Calculated properties

PBEsol run on rock salt sodium bromide (No. 225), +2% [001] uniaxial strain finished: V/N = 26.2 A^3/atom; vs experiment: unstrained NaBr (Fm-3m): volume = 26.64 Å³/atom (diffraction)